NaBi3S5 (C2/m); r2SCAN, of the electrons alone, at long wavelengths; refractive index anisotropy (Δn): 0.557; optical refractive index: 3.259
Al2AsGa2Sb3 (C2, No. 5); r2SCANh, of the electrons alone, at long wavelengths; refractive index anisotropy (Δn): 0.023; optical refractive index: 3.321
RbNbO3 (rubidium niobium oxide) (R3m, No. 160); r2SCAN, of the electrons alone, at long wavelengths; refractive index anisotropy (Δn): 0.135; optical refractive index: 2.163
Be4C5N10Zn (P42/mmc, No. 131); r2SCANh, of the electrons alone, at long wavelengths; refractive index anisotropy (Δn): 0.259; optical refractive index: 1.654
Ti3SnO8 (C2/m); B3LYP, of the electrons alone, at long wavelengths; refractive index anisotropy (Δn): 0.531; optical refractive index: 2.047
gamma-Fe2O4Si (Fd-3m, No. 227); HSE06, on the structure from r2SCAN+U, of the electrons alone, at long wavelengths; refractive index anisotropy (Δn): 0.024; optical refractive index: 1.965; vs expt.: Fe2O4Si (fayalite, Pnma): size of the birefringence = 0.052, refractive index = 1.86 (at 589 nm, anisotropic crystal)
CaFeSbO5 (C2/c); HSE06, on the structure from r2SCAN+U, of the electrons alone, at long wavelengths; refractive index anisotropy (Δn): 0.105; optical refractive index: 1.922
AlCaMgNaS4 (Pc, No. 7); r2SCAN, of the electrons alone, at long wavelengths; refractive index anisotropy (Δn): 0.026; optical refractive index: 1.925
Ba6Hf5TiO18 (barium hafnium titanium oxide) (C2/m, No. 12); r2SCAN, of the electrons alone, at long wavelengths; refractive index anisotropy (Δn): 0.002; optical refractive index: 2.135
Cu3Li2Na3O12Ti4 (P-62m, No. 189); r2SCAN+U, of the electrons alone, at long wavelengths; refractive index anisotropy (Δn): 0.298; optical refractive index: 2.223
MoSe2 (P63/mmc); HSE06+D3, of the electrons alone, at long wavelengths; refractive index anisotropy (Δn): 1.116; optical refractive index: 3.647; vs expt.: size of the birefringence = 1.44 (layered, uniaxial, at 1550 nm, optically negative, spectroscopic ellipsometry), refractive index = 3.26 (2H, at 400 nm, Kramers-Kronig reflectivity)
LiBi3S5 (lithium bismuth sulfide) (P-1, No. 2); r2SCAN, of the electrons alone, at long wavelengths; refractive index anisotropy (Δn): 0.406; optical refractive index: 3.248
Rb2ZrAs2 (rubidium zirconium arsenide) (P42/mcm, No. 132); r2SCAN, of the electrons alone, at long wavelengths; refractive index anisotropy (Δn): 1.123; optical refractive index: 2.505
B4Be2GeO28Si5Sr8 (P1, No. 1); r2SCAN, of the electrons alone, at long wavelengths; refractive index anisotropy (Δn): 0.021; optical refractive index: 1.698
LiGaTi2O6 (Cm); r2SCAN, of the electrons alone, at long wavelengths; refractive index anisotropy (Δn): 0.244; optical refractive index: 2.151
C2MnO6Sr (R32, No. 155); HSE06, on the structure from r2SCAN+U, of the electrons alone, at long wavelengths; refractive index anisotropy (Δn): 0.178; optical refractive index: 1.650
B2F8Mg (P-3m1, No. 164); r2SCAN, of the electrons alone, at long wavelengths; refractive index anisotropy (Δn): 0.002; optical refractive index: 1.335
Sc2WO6 (P321); r2SCANh, of the electrons alone, at long wavelengths; refractive index anisotropy (Δn): 0.084; optical refractive index: 2.146
BaTaNbO6 (P3); r2SCANh, of the electrons alone, at long wavelengths; refractive index anisotropy (Δn): 0.255; optical refractive index: 1.916
F6NaNb3O5 (P6322, No. 182); r2SCANh, of the electrons alone, at long wavelengths; refractive index anisotropy (Δn): 0.473; optical refractive index: 1.776
LiGa2TaN4 (lithium gallium tantalum nitride) (Pc, No. 7); r2SCAN, of the electrons alone, at long wavelengths; refractive index anisotropy (Δn): 0.110; optical refractive index: 2.326
CaMgMn2O4 (calcium magnesium manganese oxide) (R-3m, No. 166); HSE06, on the structure from r2SCAN, of the electrons alone, at long wavelengths; refractive index anisotropy (Δn): 0.015; optical refractive index: 1.955
O11P2W2 (R-3m, No. 166); r2SCAN+U, of the electrons alone, at long wavelengths; refractive index anisotropy (Δn): 0.214; optical refractive index: 2.220
ordered In0.5Al0.5Sb (I-42d, No. 122); r2SCAN, of the electrons alone, at long wavelengths; refractive index anisotropy (Δn): 0.037; optical refractive index: 3.467